Simulation summary

alpha-gallium, +2% uniaxial strain parallel to [010] by LDA → volume 18.9 Å³ per atom [measured: unstrained Ga (Cmce): volume 19.59 Å³/atom (diffraction)]
CaMg2Bi2 (space group P-3m1) by PBEsol → elastic constant C33 62.26 GPa, elastic constant C44 26.16 GPa, Poisson's ratio (Hill average) 0.241, longitudinal speed of sound in a polycrystal 3.505 km/s, transverse speed of sound in a polycrystal 2.048 km/s, elastic Debye temperature 219.0 K
CrTiNbN3 (space group P3m1), -1% (0001) biaxial strain by PET-OMat-S (machine-learned potential) → volume 9.7 Å³ per atom
AgNi (space group P4/mmm), +1.2% uniaxial strain parallel to [001] by PBEsol → computed band gap 0.00 eV
Pt4TiSi3 (space group Pm), -0.8% (010) biaxial strain by PBE → density of states within about 0.2 eV of the Fermi level 0.364 states/eV per atom
Co2PCl (space group R3m), at p = 1 GPa by LDA (remark: doubtful: it relaxed to a cell whose proportions differ from the given one's by over 8%) → net moment 0.30 μB per atom
Cs2LiIrC6N6 (space group Fm-3m) by HSE06@PBE → computed smallest direct gap 7.075 eV
hexagonal germanium dioxide, +2% (0001) biaxial strain by PBEsol → lowest optical phonon at the zone centre (negative if imaginary) 107.3 cm⁻¹, mean electronic relative permittivity 3.118, long-wavelength refractive index (mean over directions) 1.766, birefringence (extraordinary less ordinary index) 0.021 [measured: unstrained GeO2 (P42/mnm): electronic permittivity 4.4 (along c); unstrained GeO2 (hexagonal, P3121): size of the birefringence 0.04; unstrained GeO2 (quartz, P3121): refractive index 1.735]
Mn3Ag4ZnO8 (space group C2/m) by PBE+U → net moment 0.69 μB per atom
NiCuZn2 (space group Pmmm), +2.4% (010) biaxial strain by PET-OMat-S (machine-learned potential) → volume 12.6 Å³ per atom
In3As2Sb (space group Imm2), -2% uniaxial strain parallel to [100] by MACE-MPA-0 (machine-learned potential) → energy relative to the unstrained cell 2.073 meV/atom, uniaxial stress, positive in tension -1.049 GPa
GaAlN2 (space group P3m1), +1.5% uniaxial strain parallel to [1-100] by HSE06@PBE → computed smallest direct gap 4.113 eV
Ba2ScNbO6 (space group Pmm2), +2.4% (010) biaxial strain by GW (G₀W₀@PBE) → computed band gap 3.03 eV
Ga4Br7 (space group R-3m), +1.5% (0001) biaxial strain by PBEsol → hole mass (harmonic mean over directions) 2.132 m_e, energy relative to the unstrained cell 1.299 meV/atom, mean in-plane stress, positive in tension 0.466 GPa
AlB7N6P2 (space group Pm), at 1 GPa by GFN1-xTB (tight binding) → computed band gap 0.00 eV
ThPtPb (space group P-62m), lattice fixed to that of ThCoPb by r²SCAN → density of states within about 0.2 eV of the Fermi level 0.788 states/eV per atom